| compound | symmetry | system | expt. | functional | remark | volume [Å³/atom] |
|---|---|---|---|---|---|---|
| Mg$_7$Se$_5$Te$_2$ | R3m | - | - | r²SCAN | - | 28.2 |
| BaCu$_2$P$_2$ | P4/nmm | - | - | PET-OMat-S (machine-learned potential) | - | 18.4 |
| Fe$_5$Ni$_4$Si$_3$ | Imm2 | - | - | r²SCAN | - | 11.1 |
| CaAgAuGeS4 | C2 | - | - | PET-OMAD-S+D3(BJ) (machine-learned potential) | - | 20.4 |
| NbNi2 | Fd-3m | +0.8% biaxial strain in the (001) plane | - | PET-OMat-S (machine-learned potential) | - | 13.1 |
| Pb$_3$SnS$_4$ | Pmm2 | -2.4% strain applied along the [010] axis | - | rev-vdW-DF2 | - | 25.9 |
| EuNiGe$_3$ | I4mm | - | - | MACE-MPA-0 (machine-learned potential) | - | 19.1 |
| HfRh5 | Cmmm | at 8 GPa | - | r²SCAN | - | 14.2 |
| Sr$_2$LuBiO$_6$ | C2/m | -0.8% isotropic strain within the (010) plane | - | PET-OMat-S (machine-learned potential) | - | 14.8 |
| GaAlN2 | Cm | - | - | PBEsol | - | 10.9 |
| Ta3NbO10 | Cm | at 8 GPa | - | r²SCAN | doubtful: the cell's symmetry or starting geometry may have kept it from a lower structure | 12.9 |
| hexagonal niobium diboride | - | - | - | PBEsol | - | 9.1 |
| Nb8Sn3AuC4 | Imm2 | at 3 GPa | - | PBEsol | - | 15.1 |
| triclinic ordered Hg0.5Zn0.5Se0.125S0.125Te0.75 | P1 | under biaxial strain of +2.4% in the (001) plane | - | PBEsol | - | 30.0 |
| CaLaGaGe | Amm2 | - | - | PET-OMat-S (machine-learned potential) | - | 26.8 |
| Ti$_2$Nb$_3$Ru$_5$ | P4/mmm | - | - | r²SCAN | - | 15.2 |
| ordered BaZn$_{0.5}$Mg$_{0.5}$ | Imm2 | - | - | LDA | - | 31.3 |
| SeO$_2$ (selenium dioxide) | Cc | - | SeO2 (P42/mbc): volume = 14.65 Å³/atom (173 K, diffraction) | HSE06+D3 | - | 16.8 |
| cubic potassium hexachlorostannate | Fm-3m | -2% isotropic strain within the (001) plane | unstrained K2SnCl6 (Fm-3m): volume = 27.45 Å³/atom (diffraction) | LDA | - | 24.6 |
| B2 rhodium aluminide | - | -1.5% isotropic strain within the (001) plane | - | PBEsol | - | 13.1 |
| Pb$_3$Sn$_3$S$_2$Te$_4$ | P4mm | - | - | r²SCAN | - | 31.5 |
| VPd$_6$In | P4/mmm | - | - | HSE06 | doubtful | 15.4 |
| Pb3ZnS2Se2 | R3m | - | - | r²SCAN | - | 25.9 |
| In$_2$Ga$_5$Sb$_7$ | R3m | - | - | PET-OMat-S+D3(BJ) (machine-learned potential) | - | 30.5 |